- rhombohedral ordered In$_{0.5}$Ga$_{0.5}$P$_{0.5}$Sb$_{0.5}$ (11$\bar{2}$0) surface [#160], 8.5-Å-thick slab: PBE+D3 theoretical band gap 1.0 eV
- tetragonal rutile tin dioxide (001) surface, 6.4-Å-thick slab: HSE06@PBE theoretical band gap 2.4 eV; vs experiment: bulk SnO2 (P42/mnm): band gap 3.6 eV (300 K, optical)
- rhombohedral ordered Ba$_{0.5}$Sr$_{0.5}$F$_2$ [#166]: revPBE theoretical band gap 6.8 eV
- hexagonal Mo$_3$TlTe$_3$ (0001) surface [#176], 6.9-Å-thick slab: DFT (PBE) theoretical band gap 0.0 eV